First-principles data

1. kesterite Ag2CdSe4Sn: r2SCAN energy relative to the I-42m ordering -7.127 meV atom⁻¹
2. CrLiO4Rb (P63, No. 173): PET-OMat-S (machine-learned potential) polycrystalline shear modulus in the Voigt-Reuss-Hill approximation 14.03 GPa, isotropic Young's modulus in the Voigt–Reuss–Hill (VRH) scheme 35.91 GPa, single-crystal elastic constant C11 43.62 GPa, single-crystal elastic constant C12 16.41 GPa, single-crystal elastic constant C13 17.79 GPa, single-crystal elastic constant C33 55.89 GPa
3. Sc4BiTeSeS (P2/m): r2SCAN electronic density of states near the Fermi level (within about 0.2 eV) 0.493 states/eV per atom
4. AsB3In2N4 (Imm2, No. 44), (001) in-plane biaxial strain of +1.5%: LDA computed Eg 0.00 eV
5. ThCr2Si2-type BaCu2S2, +1.5% axial strain in the [110] direction: PET-MAD-S 1.6 (machine-learned potential) minimum optical phonon frequency ω_min at the Γ point (imaginary modes negative) 71.69 cm^-1
6. In2Ni3Te2 (C2/m, No. 12), (100) in-plane biaxial strain of +0.5%: PET-OMAD-S (machine-learned potential) volume 19.1 A^3/atom
7. GeIn2La6Sn (F222, No. 22): SevenNet-0 (machine-learned potential) (remark: without LO-TO splitting) highest Γ-point phonon frequency 129 cm^-1
8. CSi2V2Y2 (C2/m, No. 12): PET-OMat-S (machine-learned potential) E_form -0.65 eV/atom
9. thallium lead triiodide (TlPbI3) (Cmcm, No. 63): MACE-MPA-0 (machine-learned potential) E_form -0.82 eV/atom
10. Al4IrNi2Pt (I4mm, No. 107), +3% axial strain in the [110] direction: AM05 electronic density of states near the Fermi level (within about 0.2 eV) 0.471 states/eV per atom
11. Hf4In5Pt2 (P2/m, No. 10), (001) in-plane biaxial strain of -1.5%: PET-OMAD-S (machine-learned potential) volume 20.2 A^3/atom
12. BaCd2N4SrZn2 (Amm2, No. 38): PBEsol (remark: without LO-TO splitting) highest Γ-point phonon frequency 705 cm^-1
13. MnNi2 (C2/m, No. 12), +0.75% axial strain in the [010] direction: PBEsol volume 10.8 A^3/atom
14. AlHRbSb (P63mc, No. 186): PET-OMAD-S (machine-learned potential) volume 26.6 A^3/atom
15. cubic perovskite SrNbO3 (Pm-3m), +1.6% biaxial strain in the (111) plane: PBEsol electronic density of states near the Fermi level (within about 0.2 eV) 0.239 states/eV per atom, E(ε) − E(0) 5.055 meV atom⁻¹, ⟨σ∥⟩ (tension positive) 4.066 GPa
16. magnesium titanium trioxide (MgTiO3) (P4mm, No. 99): MS2 E_form -2.87 eV/atom [experimental value: MgTiO3 (R-3): formation enthalpy -1570 kJ/mol, or -3.26 eV/atom (298 K, Kubaschewski's thermochemical tables)]